First-principles data

Calculations on a sheet of ClI₂InPb [Cmcm, No. 63] (3-layer slab) with SOGGA yield a hole mass (harmonic mean over directions) of 0.854 m_e.
Calculations on C₆Mo₂Ti₃W [C2/m, No. 12] with optB88-vdW yield a density of states within about 0.4 eV of the Fermi level of 0.345 states/eV per atom.
Calculations on Br_F in PbFCl-type FLaS (25% Br-doped) with r2SCAN yield a calculated widest gap near the Fermi level of 1.753 eV and a calculated gap between filled and empty levels of 1.753 eV. Measurements on undoped FLaS (P4/nmm) find a band gap of 2.71 eV (powder, diffuse reflectance).
With PBEsol, we obtain for BCaNRu(100) [P4/nmm, No. 129] (film thickness 3.6 Å) a calculated band gap of 0.00 eV.
Calculations on V_Pb⁰ (next to 1 S and 3 Te) in Cd₅Pb₃S₆Te₂ [Cm, No. 8] (supercell size: 32 atoms) with optPBE-vdW yield a calculated widest gap near the Fermi level of 0.769 eV and a calculated gap between filled and empty levels of 0.769 eV.
With DSH, we obtain for Fᵢ⁰ in MgTe [R3̄m, No. 166] (supercell size: 28 atoms) a largest spin moment on one atom of 0.095 μB.
With vdW-DF3-opt2, we obtain for FO₃SeY(001) [P2₁/c, No. 14] (film thickness 3.5 Å) (remark: doubtful: it includes the strain energy of another functional's geometry) a surface energy of 0.50 J/m².
Calculations on CrIr₂Rh(100) [Ama2, No. 40] (film thickness 8.5 Å) with LDA (remark: doubtful) yield a calculated band gap of 0.00 eV.
With r2SCAN, we obtain for As₂In₇P₅ [I4̄m2, No. 119] a calculated widest gap near the Fermi level of 0.717 eV and a calculated gap between filled and empty levels of 0.717 eV.
With r2SCAN, we obtain for Mg_Ag in AgGaO₄Zn₂ [I4̄2m, No. 121] (site fraction 1/4) a lattice constant a of 4.779 Å, a lattice constant c of 8.730 Å, a mean distance from the doped site to its 4 nearest neighbours of 2.040 Å and a change in volume per atom of -0.883 %.
Calculations on Ti2TaNbSe8 [Cm] with GFN1-xTB (tight binding) yield a volume of 21.6 Å³ per atom.
Calculations on Te_Mo in rocksaline MgMoN₂ (site fraction 1/8) with PBEsol yield a substitution energy of 7.78 eV.
With r2SCAN, we obtain for B₂InTa₃ [P6₃/mmc, No. 194] a density of states within about 0.4 eV of the Fermi level of 0.275 states/eV per atom.
Calculations on Na substituting for Pb (site 5 of 5) in Pb5Sn2Se2Te5 [Cm] (1 in 15) with r2SCAN+SOC (remark: doubtful: it includes the strain energy of another functional's geometry) yield a substitution energy of -0.87 eV.
With r2SCAN+D3(BJ), we obtain for Nb₂S₅Te₃W₂ [P3m1, No. 156] a lattice constant a of 3.371 Å and a lattice constant c of 26.01 Å.
Calculations on a neutral H interstitial in LaPt4Ge12 [Im-3] (34-atom cell, from the pure elements) with vdW-DF3-opt2 (remark: doubtful: it includes the strain energy of another functional's geometry) yield a formation energy of 0.32 eV.